{"formula": "BaMgAu2Al2", "sg": "P-3m1", "xc": "PBEsol", "remark": "without LO-TO splitting", "top zone-centre optical mode [cm⁻¹]": 298}
{"formula": "CdZn6S7", "sg": "R3m", "xc": "PBEsol", "remark": "without LO-TO splitting", "top zone-centre optical mode [cm⁻¹]": 345}
{"formula": "SrBaCu2As2", "sg": "P-3m1", "xc": "r²SCAN", "remark": "without LO-TO splitting", "top zone-centre optical mode [cm⁻¹]": 186}
{"formula": "K2CaSn2S4", "sg": "C2/m", "case": "+3.6% biaxial strain in the (100) plane", "xc": "PBEsol", "remark": "without LO-TO splitting", "top zone-centre optical mode [cm⁻¹]": 310}
{"formula": "ZrPt", "sg": "Pmma", "case": "on the lattice of TiPt", "xc": "r²SCAN", "remark": "without LO-TO splitting", "top zone-centre optical mode [cm⁻¹]": 269}
{"formula": "Be4Si3CN8", "sg": "C2", "case": "-1.2% uniaxial strain along [001]", "xc": "r²SCAN", "remark": "without LO-TO splitting", "top zone-centre optical mode [cm⁻¹]": 1062}
{"formula": "Zn2Cd3SSe4", "sg": "Imm2", "case": "+0.75% biaxial strain in the (001) plane", "xc": "r²SCAN", "remark": "without LO-TO splitting", "top zone-centre optical mode [cm⁻¹]": 283}
{"formula": "CsAuBr6", "sg": "R-3", "xc": "PBEsol", "remark": "without LO-TO splitting", "top zone-centre optical mode [cm⁻¹]": 218}
{"formula": "CaHfSi2O7", "sg": "C2", "xc": "SevenNet-0+D3(BJ) (machine-learned potential)", "remark": "without LO-TO splitting", "top zone-centre optical mode [cm⁻¹]": 991}
{"formula": "AuCuSb", "sg": "F-43m", "case": "on the lattice of AuSnSb", "xc": "PET-OMat-S (machine-learned potential)", "remark": "without LO-TO splitting", "top zone-centre optical mode [cm⁻¹]": 67}
{"formula": "Sc4Mo4Sn3Ge", "sg": "I4mm", "case": "on the lattice of Sc4Nb4Sn3Ge", "xc": "PBEsol", "remark": "without LO-TO splitting", "top zone-centre optical mode [cm⁻¹]": 238}
{"formula": "MgMoRuIr", "sg": "F-43m", "case": "on the lattice of MgTaRuIr", "xc": "r²SCAN", "remark": "without LO-TO splitting", "top zone-centre optical mode [cm⁻¹]": 324}
{"formula": "α-NSe", "case": "at 2 GPa", "xc": "r2SCAN+D3(BJ)", "remark": "without LO-TO splitting", "top zone-centre optical mode [cm⁻¹]": 814}
{"formula": "MgZrAg", "sg": "P4/nmm", "xc": "PET-OMat-S (machine-learned potential)", "remark": "without LO-TO splitting", "top zone-centre optical mode [cm⁻¹]": 227}
{"formula": "TiPt4Al3", "sg": "I4/mmm", "xc": "HSE06", "remark": "without LO-TO splitting", "top zone-centre optical mode [cm⁻¹]": 390}
{"formula": "Cd2HgSSe2", "sg": "P3m1", "xc": "PBEsol", "remark": "without LO-TO splitting", "top zone-centre optical mode [cm⁻¹]": 254}
{"formula": "β-silver aluminium oxide", "case": "+2.4% shear strain between [001] and [010]", "xc": "PBEsol", "remark": "without LO-TO splitting", "top zone-centre optical mode [cm⁻¹]": 846, "measured": "unstrained AgAlO2 (3-layer polytype, R-3m): highest zone-centre phonon 711 cm⁻¹ (powder, Raman)"}
{"formula": "ZnSc2Hf", "sg": "P4/mmm", "xc": "PET-MAD-S 1.6 (machine-learned potential)", "remark": "without LO-TO splitting", "top zone-centre optical mode [cm⁻¹]": 200}
{"formula": "open-framework elemental silicon (Si24)", "case": "-1% biaxial strain in the (010) plane", "xc": "HSE06", "remark": "without LO-TO splitting", "top zone-centre optical mode [cm⁻¹]": 555, "measured": "unstrained Si (diamond cubic, Fd-3m): highest zone-centre phonon 520 cm⁻¹ (single crystal, micro-Raman)"}
{"formula": "Cr3Si", "sg": "Pm-3n", "case": "-3% biaxial strain in the (111) plane", "xc": "PET-OMAD-S (machine-learned potential)", "remark": "without LO-TO splitting", "top zone-centre optical mode [cm⁻¹]": 481}
{"formula": "zinc hexafluorostannate", "sg": "R-3", "case": "+3% biaxial strain in the (0001) plane", "xc": "r²SCAN", "remark": "without LO-TO splitting", "top zone-centre optical mode [cm⁻¹]": 622}
{"formula": "Mo3S2SeTe3", "sg": "Cm", "case": "at 2 GPa", "xc": "rVV10", "remark": "without LO-TO splitting", "top zone-centre optical mode [cm⁻¹]": 384}
{"formula": "Pb3MgPtTe5", "sg": "R3m", "xc": "r²SCAN", "remark": "without LO-TO splitting", "top zone-centre optical mode [cm⁻¹]": 207}
{"formula": "Li5Ni", "sg": "P-62m", "xc": "r²SCAN", "remark": "without LO-TO splitting", "top zone-centre optical mode [cm⁻¹]": 435}
{"formula": "Cd3Ga3Bi3SeS2", "sg": "Cm", "xc": "SevenNet-0 (machine-learned potential)", "remark": "without LO-TO splitting", "top zone-centre optical mode [cm⁻¹]": 264}
{"formula": "WMo2S2Se4", "sg": "Cm", "case": "+2.4% uniaxial strain along [010], other dimensions held", "xc": "GFN1-xTB (tight binding)", "remark": "without LO-TO splitting", "top zone-centre optical mode [cm⁻¹]": 374}
{"formula": "TaRhNiLi", "sg": "I-4m2", "case": "on the lattice of TaRhNiCu", "xc": "PBEsol", "remark": "without LO-TO splitting", "top zone-centre optical mode [cm⁻¹]": 528}
{"formula": "BaRhZn2", "sg": "R-3m", "xc": "PBEsol", "remark": "without LO-TO splitting", "top zone-centre optical mode [cm⁻¹]": 204}
{"formula": "In6NP4As", "sg": "P3m1", "case": "at 0.5 GPa", "xc": "PBEsol", "remark": "without LO-TO splitting", "top zone-centre optical mode [cm⁻¹]": 489}
{"formula": "Cu2CdGeSe3Te", "sg": "Cm", "case": "-1% uniaxial strain along [010]", "xc": "PBEsol", "remark": "without LO-TO splitting", "top zone-centre optical mode [cm⁻¹]": 252}
{"formula": "AgGa4AlS8", "sg": "P-42m", "xc": "PBEsol", "remark": "without LO-TO splitting", "top zone-centre optical mode [cm⁻¹]": 435}
{"formula": "C3Si", "sg": "Pmma", "xc": "PBEsol", "remark": "without LO-TO splitting", "top zone-centre optical mode [cm⁻¹]": 1106}